La3IrO7 in #63
functional: MACE-MPA-0 (machine-learned potential)
formation energy: -2.8 eV per atom

Zr2Ni3Sn2 in R3m, neutral Zr vacancy (11-fold site), 28-atom cell, from the pure elements
functional: PBEsol
ΔEf: 2.8 eV

LiZrMn2Se6 in P-3m1, neutral Se-on-Mn antisite, 30-atom cell
functional: r2SCAN+rVV10
average outward displacement of the defect's nearest neighbors: 0.091 Å
maximum host-atom displacement: 0.105 Å

Nb6CN2 in #162, (10-10) slab, 9.2 Å slab
functional: PBEsol
electron work function: 3.6 eV

Ca2PtAl3 in #194, neutral boron in an interstitial position (B_i), supercell size: 36 atoms
functional: SOGGA
density of states N(E) averaged over approximately EF ± 0.4 eV: 0.355 states/eV per atom

monoclinic zinc diarsenide, gold on the zinc site (AuZn) (site 1 of 2), on 1 of 16 sublattice sites
functional: rev-vdW-DF2
remark: doubtful: it includes the strain energy of another functional's geometry
ΔE_sub: 0.9 eV

MoSi2-type Ti2Pd in I4/mmm, (101) surface, 11.8 Å film
functional: PBEsol
γ_surf: 2.2 J m⁻²

Ag2CuVTe4 in #111, cadmium on the copper site (Cd_Cu), on 1 of 4 sublattice sites
functional: r2SCAN
total spin magnetic moment of the cell: 1 μ_B
largest on-site spin moment: 1.047 μ_B

Ta6Mo, (10-11) slab, approximately 8 Å thick, {653} in cubic notation
functional: HSE12s
remark: doubtful: this k-mesh is coarse for a metal
electron work function: 3.9 eV

HfFe4Al in #216, neutral iron vacancy (VFe), supercell size: 24 atoms
functional: SCAN+rVV10
density of states N(E) averaged over approximately EF ± 0.4 eV: 0.750 states/eV per atom
spin polarization P close to the Fermi level: -23.71 %
total spin magnetic moment of the cell: 27.88 μ_B
largest on-site spin moment: 2.218 μ_B

BaVF6 in #148, (11-20) slab, 7.4 Å slab
functional: HSE06
ionisation energy: 8.3 eV

orthorhombic copper germanate in #51
functional: HSE03
remark: not the ground state
computed energy gap: 2.8 eV
measured: band gap = 3.5 eV (orthorhombic chain germanate, optical absorption)

GdHg in #221
functional: HSE06
total magnetic moment per atom: 3.9 Bohr magnetons per atom

Sc5Ru4In in #123, (101) slab, 9.4 Å slab
functional: optB88-vdW
electron work function: 3.8 eV

HgSbTeI in #8, (010) slab, 8.5 Å slab
functional: HSE06
average nearest-neighbor distance ⟨dNN⟩: 2.752 Å
distance between the top and bottom atomic planes of the slab: 7.335 Å
separation of the closest pair of atoms: 2.678 Å

Ti4NbGe3 in I4/mcm
functional: PBEsol
average volume per atom: 16 Å^3/atom

CaLa3Se4 in Pm-3m, neutral La-on-Ca antisite, 32-atom cell
functional: HISS
density of states N(E) averaged over approximately EF ± 0.4 eV: 0.422 states/eV per atom

Co3Cu in P4/mmm
functional: PBEsol
lowest optical phonon frequency at Γ (imaginary shown as negative): 149.7 cm-1

Rh3Cu in I4/mmm
functional: optB88-vdW
density of states N(E) averaged over approximately EF ± 0.2 eV: 1.492 states/eV per atom

RuCu5 in #12
functional: r2SCAN
formation energy: 0.1 eV per atom

Cr3Si-type Mo3Pt, nickel on the platinum site (NiPt), on 1 of 8 sublattice sites
functional: r2SCAN
density of states N(E) averaged over approximately EF ± 0.4 eV: 0.973 states/eV per atom

Au4AgCu2Sn5 in #156, neutral tin vacancy (VSn) (site 2 of 5), 36-atom supercell, referenced to the pure elements
functional: MACE-MPA-0 (machine-learned potential)
ΔEf: 1.0 eV

Ti6PtNiSi8 in #6
functional: HISS
density of states N(E) averaged over approximately EF ± 0.4 eV: 0.413 states/eV per atom

Pd6Sb2P in P31m
functional: r2SCAN
length of lattice vector a: 6.910 Å
length of lattice vector c: 3.605 Å

copper indium telluride (CuInTe2) in #160, neutral tellurium vacancy (VTe) (next to 3 Cu and 1 In), 28-atom supercell, referenced to the pure elements
functional: r2SCAN+D3(BJ)
remark: doubtful: it includes the strain energy of another functional's geometry
ΔEf: 1.5 eV

Hf3Cu4Si4 in C2/m, As substituting for Si (3-fold site), 1 in 12
functional: r2SCAN
density of states N(E) averaged over approximately EF ± 0.4 eV: 0.377 states/eV per atom

Ni9SiSb2 in #123, neutral antimony antisite on the silicon site (SbSi), 48-atom supercell, referenced to the pure elements
functional: r2SCAN+rVV10
ΔEf: 1.5 eV

SrTiSn3 in #194, (11-20) slab, 10.4 Å slab
functional: r2SCAN
average nearest-neighbor distance ⟨dNN⟩: 2.924 Å
distance between the top and bottom atomic planes of the slab: 9.954 Å
separation of the closest pair of atoms: 2.709 Å

Ca2CuO2Cl2 in I4/mmm, (100) surface, 9.6 Å film
functional: HSE06
remark: doubtful: it includes the strain energy of another functional's geometry
γ_surf: 0.8 J m⁻²

ordered Ga0.2Al0.8As0.6Sb0.4 in #119
functional: PET-MAD-S 1.6 (machine-learned potential)
remark: without LO-TO splitting
highest optical phonon frequency at Γ: 367 cm-1

ordered MoS1.5Te0.5 in #26, 2D sheet, 1L
functional: sX-LDA
computed smallest valence-to-conduction band gap at the same k-point: 1.672 eV

indium(III) telluride (In2Te3) in #1, aluminum on the indium site (AlIn) (4-fold site), on 1 of 14 sublattice sites
functional: rMS-RPBEl
remark: doubtful: the cells may differ in a second way, such as a distortion that only some of them made, so their differences needn't come from the stated change
computed maximum bandgap in the neighbourhood of the Fermi energy: 0.655 eV
computed E_gap (HOMO-LUMO): 0.655 eV
measured: undoped In2Te3 (F-43m): band gap = 1.2 eV